{"formula": "barium strontium titanium oxide (Ba2SrTi3O9)", "sg": "Amm2", "case": "-2.25% uniaxial strain along [100]", "xc": "r2SCAN meta-GGA", "maximum distance from Sr to its first-shell neighbors [Å]": 3.044, "mean strain normal to the load axis [%]": 0.975}
{"formula": "SrVSi3O9", "sg": "P-6c2", "xc": "r2SCAN meta-GGA", "max. atomic spin moment ms [μB]": 0.990}
{"formula": "3R-calcium disilicide", "case": "-1.2% biaxial strain in the (0001) plane", "lab value": "unstrained CaSi2 (layered Zintl phase, R-3m): highest zone-centre phonon = 415 cm⁻¹ (powder, Raman spectroscopy)", "xc": "GGA-PBEsol", "remark": "without LO-TO splitting", "highest optical phonon frequency at Γ [cm⁻¹]": 430}
{"formula": "Mo-Co-Ni-Cu compound MoCoNiCu", "sg": "I-4m2", "xc": "EAM (force field)", "atomic volume [Å^3/atom]": 12}
{"formula": "vanadium tungsten silicide (VW4Si10)", "sg": "I4/mmm", "case": "at 6 GPa", "xc": "DFT-LDA", "average DOS within approximately ±0.4 eV of the Fermi level [states/eV per atom]": 0.208}
{"formula": "vanadium tin sulfide (VSnS4)", "sg": "Cmmm", "case": "at 3 GPa", "xc": "GGA-PBEsol", "average DOS within approximately ±0.2 eV of the Fermi level [states/eV per atom]": 0.365, "spin polarisation in the vicinity of the Fermi level [%]": 60.94, "max. atomic spin moment ms [μB]": 1.073}
{"formula": "zinc-blende CdSe", "sg": "F-43m", "case": "+0.75% biaxial strain in the (111) plane", "lab value": "unstrained CdSe (P63mc): volume = 28.05 Å³/atom (diffraction)", "xc": "PBE+D4", "atomic volume [Å^3/atom]": 29}
{"formula": "hafnium tin oxide (HfSnO4)", "sg": "P2_1/m", "case": "-0.5% biaxial strain in the (010) plane", "xc": "GGA-PBEsol", "lattice parameter a [Å]": 5.409, "b lattice parameter [Å]": 3.459, "c lattice constant [Å]": 7.491, "mass density [g/cm³]": 8.726, "mean distance to the closest neighbouring atom [Å]": 2.038, "shortest Hf–neighbor distance in the first coordination shell [Å]": 2.020}
{"formula": "Mn-Fe-Sn compound MnFeSn", "sg": "P6_3/mmc", "xc": "GGA-PBEsol", "ΔEf [eV/atom]": 0.2}
{"formula": "Mg2Cd3STe4", "sg": "Cm", "case": "-2.4% uniaxial strain along [010]", "xc": "DFT-LDA", "electron band mass [m0]": 0.10}
{"formula": "L1₁-ordered PtCu", "case": "+1% uniaxial strain along [0001]", "lab value": "unstrained PtCu (L1_1 (rhombohedral, ordered), R-3m): a = 2.7, c = 12.9 Å; unstrained PtCu (rhombohedral mineral, R-3m): density = 15.63 g/cm³ (calculated from X-ray cell)", "xc": "GGA-PBE", "lattice parameter a [Å]": 2.729, "c lattice constant [Å]": 13.13, "mass density [g/cm³]": 15.21, "mean distance to the closest neighbouring atom [Å]": 2.697, "shortest Cu–neighbor distance in the first coordination shell [Å]": 2.697, "maximum distance from Cu to its first-shell neighbors [Å]": 2.729}
{"formula": "Sn5O6", "sg": "P21/c", "case": "+3.6% uniaxial strain along [001]", "xc": "rev-vdW-DF2", "computed E_gap [eV]": 1.7}
{"formula": "GaAs (gallium arsenide)", "sg": "R-3m", "lab value": "GaAs (F-43m): highest zone-centre phonon = 268.2 cm⁻¹ (far-infrared ellipsometry)", "xc": "GGA-PBEsol", "remark": "without LO-TO splitting", "highest optical phonon frequency at Γ [cm⁻¹]": 273}
{"formula": "MoTaS2Se2", "sg": "P-6m2", "xc": "SevenNet-0 (machine-learned potential)", "remark": "doubtful: it includes the strain energy of another functional's geometry", "ΔEf [eV/atom]": -0.9}
{"formula": "Ti2CN", "sg": "Cmmm", "xc": "DFT-LDA", "average DOS within approximately ±0.4 eV of the Fermi level [states/eV per atom]": 0.307}
{"formula": "yttrium aluminum nitride (YAlN2)", "sg": "P-3m1", "xc": "GGA-PBEsol", "remark": "without LO-TO splitting", "highest optical phonon frequency at Γ [cm⁻¹]": 671}
{"formula": "lithium actinium mercury germanide (LiAc4HgGe2)", "sg": "R-3m", "xc": "r2SCAN meta-GGA", "atomic volume [Å^3/atom]": 31}
{"formula": "SnVOF5", "sg": "C2/m", "xc": "r2SCAN meta-GGA", "max. atomic spin moment ms [μB]": 0.990}
{"formula": "GeSiCSn", "sg": "P3m1", "case": "at 8 GPa", "xc": "GGA-PBEsol", "lattice parameter a [Å]": 3.573, "c lattice constant [Å]": 18.36, "mass density [g/cm³]": 5.681, "mean distance to the closest neighbouring atom [Å]": 2.088, "shortest Si–neighbor distance in the first coordination shell [Å]": 1.846, "maximum distance from Si to its first-shell neighbors [Å]": 1.868}
{"formula": "zinc blende mercury selenide", "case": "+3% biaxial strain in the (001) plane", "lab value": "unstrained HgSe (F-43m): band gap = 0.0 eV (zero-gap material)", "xc": "GGA-PBE", "computed E_gap [eV]": 0.0}
{"formula": "hcp cobalt", "xc": "r2SCAN meta-GGA", "lowest Γ-point phonon frequency excluding acoustic modes (imaginary reported as negative) [cm⁻¹]": -286.6}
{"formula": "Ta2Nb3C2N3", "sg": "Amm2", "case": "+2% biaxial strain in the (001) plane", "xc": "WC", "average DOS within approximately ±0.2 eV of the Fermi level [states/eV per atom]": 0.510}
{"formula": "In4GaP4As", "sg": "Cm", "xc": "HSE06@PBE", "remark": "doubtful: the k-mesh, or the interpolation on it, may be too coarse", "computed direct band gap [eV]": 1.186}
{"formula": "tantalum ruthenium sulfide (Ta4RuS8)", "sg": "P-3m1", "case": "+1.5% biaxial strain in the (0001) plane", "xc": "LDA (VWN)", "average DOS within approximately ±0.4 eV of the Fermi level [states/eV per atom]": 0.489}
{"formula": "Cd2SeTe", "sg": "P3m1", "xc": "RPBE+D3+SOC", "atomic volume [Å^3/atom]": 33}
{"formula": "CeB3C3", "sg": "R3m", "xc": "GGA-PBEsol", "lattice parameter a [Å]": 6.023, "c lattice constant [Å]": 6.291, "mass density [g/cm³]": 5.257, "mean distance to the closest neighbouring atom [Å]": 1.667}
{"formula": "rock-salt InN", "sg": "Fm-3m", "case": "on the lattice of HfN", "lab value": "unstrained InN (P63mc): Debye temperature = 660 K (298 K)", "xc": "GGA-PBE", "Debye temperature derived from elastic moduli [K]": 548.5}
{"formula": "cesium rubidium manganese chloride (CsRbMnCl4)", "sg": "I4mm", "case": "spins ferromagnetic", "xc": "GGA-PBE", "stiffness matrix element C33 [GPa]": 31.71, "stiffness matrix element C44 [GPa]": 5.12, "max. atomic spin moment ms [μB]": 4.469, "isotropic Poisson ratio (VRH)": 0.305, "aggregate compressional wave velocity VP [km/s]": 3.037, "polycrystalline transverse sound velocity [km/s]": 1.610}
{"formula": "Cd2Zn3S3Te2", "sg": "R3m", "case": "-1% biaxial strain in the (11-20) plane", "xc": "GGA-PBEsol", "strain-induced change in total energy [meV per atom]": 1.484, "direction-averaged in-plane stress σip (positive for tension) [GPa]": -0.885}
{"formula": "K3Cl2Br", "sg": "P-3m1", "case": "-2% biaxial strain in the (0001) plane", "xc": "CHGNet 0.3.0 (machine-learned potential)", "atomic volume [Å^3/atom]": 30}
{"formula": "KScF4", "sg": "I-4m2", "xc": "PET-MAD-S 1.6+D3(BJ) (machine-learned potential)", "remark": "without LO-TO splitting", "highest optical phonon frequency at Γ [cm⁻¹]": 584}
{"formula": "BiScO3 (bismuth scandate)", "sg": "R3c", "case": "-1% biaxial strain in the (0001) plane", "lab value": "unstrained BiScO3 (C2): volume = 13.73 Å³/atom (diffraction)", "xc": "PET-MAD-S 1.6 (machine-learned potential)", "atomic volume [Å^3/atom]": 13}